HfSn2S6 in C2/m | HSE06+D3(BJ) | calculated lowest direct bandgap: 2.010 eV
Cd7Ir3 in Im-3m | DFT (PBEsol) | reflectance at 589 nm: 59.82 % | refractive index at 589 nm: 2.752 | extinction coefficient κ (λ = 589 nm): 3.649 | refractive index at 193 nm: 1.079 | extinction coefficient κ (λ = 193 nm): 1.497
CoPd4Ni2Cu in P4mm, +2% biaxial strain in the (001) plane | DFT-LDA (remark: doubtful: the k-mesh, or the interpolation on it, may be too coarse) | net spin moment: 0.54 μB per atom
Sc3HfCd4 in P4/mmm | HSE03+SOC | D(E) averaged from about 0.2 eV below to about 0.2 eV above EF: 0.666 states/eV per atom
ordered Mg0.25Hg0.25Zn0.5Te0.25Se0.75 in Cm, ordered Cm structure with 50% unlike-atom pairs | DFT (PBEsol) | average volume per atom: 26.2 Å³/atom
ordered Ta0.5Nb0.5W3 in Cmmm | PET-OMat-S (machine-learned potential) | B0: 265 GPa
Mg3NiO4 in Cmmm | rigid-ion Morse (force field) | average volume per atom: 9.4 Å³/atom
Cl6NbRb2 in Fm-3m | DFT (PBEsol) | E_f: -1.68 eV per atom; vs experiment: formation enthalpy = -1619 kJ/mol
TiZr2C2 in Immm, +3% biaxial strain in the (001) plane | r2SCAN meta-GGA | largest Ti–ligand distance in the first coordination shell: 2.245 Å | strain along the (001) plane normal: -1.154 %
zinc-blende MgTe, (110) in-plane biaxial strain of +1% | WC | average volume per atom: 33.9 Å³/atom; vs experiment: unstrained MgTe (P63mc): volume = 32.42 Å³/atom (diffraction)
ordered Sr0.75Ca0.25O3 in C2, +3.6% shear, axes [010] and [001] | r2SCAN meta-GGA | mean nearest-neighbour distance: 1.713 Å | shortest Ca nearest-neighbour distance: 2.359 Å | largest Ca–ligand distance in the first coordination shell: 2.424 Å
MnO2 in Pnnm, +1.5% biaxial strain parallel to (001), zero out-of-plane strain | DFT-LDA | net spin moment: 0.00 μB per atom
BaCuO6Se in P312, fixed BaCuTeO6 cell | DFT (PBEsol) | calculated bandgap energy: 0.00 eV
Au8Ni in I4/mmm, uniaxial strain ε = +1% along [100] | r2SCAN meta-GGA | average volume per atom: 16.8 Å³/atom
ordered Hf0.8Zr0.2Se2, atomically thin sheet | DFT (PBEsol) | hole effective mass (harmonic mean over directions): 0.164 m_0
Al5As4InP2 in P3m1 | HSE06+BSE | median optical transition energy: 4.457 eV